Simulation summary

Sr5La7Cu12O36 (space group C2) by r2SCAN -> formation energy per atom -1.99 eV atom⁻¹
Ba5Pd2H3 (space group C2/m, #12) by r2SCAN -> formation energy per atom -0.46 eV atom⁻¹
nickel monophosphide (space group Cmc2_1, #36) by r2SCAN -> formation energy per atom -0.44 eV atom⁻¹
orthorhombic dinickel silicide by r2SCAN -> formation energy per atom -0.53 eV atom⁻¹; vs experiment: formation enthalpy = -0.486 eV/atom (δ, orthorhombic)
SrBiO2Cl (space group Cmcm, #63) by r²SCAN+rVV10 -> formation energy per atom -2.30 eV atom⁻¹
CrWO6 (space group P21) by r²SCAN+rVV10 -> formation energy per atom -1.95 eV atom⁻¹
YAu2 (space group I4/mmm, #139) by r²SCAN+rVV10 -> formation energy per atom -0.91 eV atom⁻¹; vs experiment: formation enthalpy = -0.8768 eV/atom (high-temperature direct synthesis calorimetry)
Ca2CuCd2P3 (space group P-6m2) by r²SCAN+rVV10 -> formation energy per atom -0.67 eV atom⁻¹
Ni9S10 (space group P-3m1) by PBE -> formation energy per atom -0.33 eV atom⁻¹
AcPtSn (space group P6_3/mmc, #194) by r²SCAN+rVV10 -> formation energy per atom -1.05 eV atom⁻¹
Cs2PdI2Cl4 (space group I4/mmm, #139) by r²SCAN+rVV10 -> formation energy per atom -1.36 eV atom⁻¹
LaRh (space group Cmcm, #63) by PBEsol -> formation energy per atom -0.67 eV atom⁻¹; vs experiment: formation enthalpy = -113 kJ/mol (298 K, high temperature calorimetry)
LaCoGaGe2 (space group I4mm) by r2SCAN -> formation energy per atom -0.57 eV atom⁻¹
Cs3Li2Pb2Cl13 (space group C2, #5) by r²SCAN+rVV10 -> formation energy per atom -1.64 eV atom⁻¹
LaPtH (space group P-6m2, #187) by r²SCAN+rVV10 -> formation energy per atom -0.72 eV atom⁻¹
Rb2Li3InS4 (space group Ibam, #72) by r2SCAN -> formation energy per atom -1.39 eV atom⁻¹
ThAuSi (space group P-6m2, #187) by r2SCAN -> formation energy per atom -0.85 eV atom⁻¹
Tl11Sm11In2Se24 (space group P-3m1) by r²SCAN+rVV10 -> formation energy per atom -1.50 eV atom⁻¹
B2 TiOs (space group Pm-3m, #221) by r2SCAN -> formation energy per atom -0.81 eV atom⁻¹
FeSi2 (space group Fm-3m) by PBE -> formation energy per atom -0.26 eV atom⁻¹; vs experiment: FeSi2 (β-lebeauite, Cmce): formation enthalpy = -19.4 kcal/mol (298 K)
Y3Zr7Si6 (space group Pm) by r2SCAN -> formation energy per atom -0.80 eV atom⁻¹
TlLuTe2 (space group P-3m1) by r²SCAN+rVV10 -> formation energy per atom -1.13 eV atom⁻¹
Y4N2Te3 (space group C2/m) by r2SCAN -> formation energy per atom -1.78 eV atom⁻¹
Ra2Ba2Pd11Cd2 (space group R-3m) by r2SCAN -> formation energy per atom -0.46 eV atom⁻¹